Computed values

With PET-OMat-S (machine-learned potential), we obtain for tetragonal AgCo2Hf [#123] a volume of 14.4 Å3/atom.

Calculations on monoclinic SnIn2GeS4 [#10] with HSE06 hybrid DFT yield a volume of 22.2 Å3/atom.

Calculations on tetragonal In4AuAgCa6 [#139] with r2SCAN meta-GGA yield a volume of 26.9 Å3/atom.

Calculations on Ba2CaSeO6 [Fm-3m] with DFT (PBEsol) yield a volume of 13.6 Å3/atom.

With PET-OMat-S (machine-learned potential), we obtain for orthorhombic Pd2Pt [#63] (-1.5% uniaxial strain along [001]) a volume of 15.3 Å3/atom.

With r2SCAN meta-GGA, we obtain for monoclinic SnLiKS2 [#12] a volume of 26.8 Å3/atom.

With DFT-LDA, we obtain for orthorhombic Hf2PbCaO6 [#44] a volume of 12.9 Å3/atom.

As measured, BeLiAs (P4/nmm) has a volume of 14.57 Å³/atom (diffraction). With r2SCAN meta-GGA, we obtain for hexagonal BeLiAs [#186] a volume of 13.4 Å3/atom.

With LDA+U, we obtain for trigonal Cu2YLaO4 [#164] a volume of 16.1 Å3/atom.

With HSE06 hybrid DFT, we obtain for tetragonal Cu4Rh2La [#139] a volume of 15.4 Å3/atom.

With PET-MAD-S 1.6 (machine-learned potential), we obtain for tetragonal PbIn4S3 [#139] a volume of 24.5 Å3/atom.

With DFT-LDA, we obtain for cubic SrBaSi [#216] a volume of 37.2 Å3/atom.

Calculations on tetragonal CaMgTe2 [#123] with PBEsol+D3(BJ) yield a volume of 27.4 Å3/atom.

In experiments on unstrained Ni3Mn (Pm-3m), the volume is 11.60 Å³/atom (diffraction). Calculations on L12 Ni3Mn [#221] (-1% uniaxial strain along [110]) with MEAM (force field) yield a volume of 11.2 Å3/atom.

With DFT (PBEsol), we obtain for rhombohedral GaIn4PAs4 [#160] a volume of 26.5 Å3/atom.

Calculations on tetragonal Al5Co [#140] with r2SCAN meta-GGA yield a volume of 15.3 Å3/atom.

Calculations on Ta6NiPt3 [Amm2] (-1.5% biaxial strain in the (100) plane) with EAM (force field) yield a volume of 16.5 Å3/atom.

Calculations on tetragonal Sr3BaCl4Br4 [#107] with DFT (PBEsol) yield a volume of 30.9 Å3/atom.

Experiment gives Cu2MgSiSe4 (Pmn21) a volume of 21.98 Å³/atom (293 K, diffraction). Calculations on tetragonal Cu2MgSiSe4 [#121] with PET-OMat-S (machine-learned potential) yield a volume of 22.5 Å3/atom.

With r2SCAN meta-GGA, we obtain for zinc blende MgSe (+1.5% biaxial strain in the (111) plane) a volume of 26.7 Å3/atom.

Calculations on hexagonal PbHf2C [#194] (+0.75% biaxial strain in the (0001) plane) with r2SCAN meta-GGA yield a volume of 18.1 Å3/atom.

Calculations on CuAgIn2Se2Te2 [P1] with DFT (PBEsol) yield a volume of 28.3 Å3/atom.

With HSE06 hybrid DFT, we obtain for monoclinic AlGa4As3N2 [#5] a volume of 17.2 Å3/atom.

With PET-MAD-S 1.6 (machine-learned potential), we obtain for hexagonal ZnAgIn [#187] a volume of 18.8 Å3/atom.

Calculations on cubic Na3SeO4F [#215] with HSE06 hybrid DFT yield a volume of 14.2 Å3/atom.

With PET-OMAD-S (machine-learned potential), we obtain for cubic SrBa2SO6 [#225] a volume of 13.5 Å3/atom.

As measured, MnGeO3 (Pbca) has a volume of 12.07 Å³/atom (diffraction). With DFT (PBEsol), we obtain for ilmenite-type MnGeO3 [#148] a volume of 10.4 Å3/atom.

Calculations on Cs3RbLi2P2 [Pm] (-1.5% uniaxial strain along [100]) with r2SCAN meta-GGA yield a volume of 34.5 Å3/atom.

With rMS-RPBEl, we obtain for monoclinic Ga2InAlN2As2 [#6] a volume of 17.6 Å3/atom.

With PET-OMat-S (machine-learned potential), we obtain for orthorhombic Si2GeSn [#42] a volume of 26.1 Å3/atom.

Calculations on orthorhombic AgPtCoSc [#47] with DFT (PBEsol) yield a volume of 14.9 Å3/atom.

Calculations on orthorhombic Ta3CN2 [#38] with DFT-LDA yield a volume of 11.3 Å3/atom.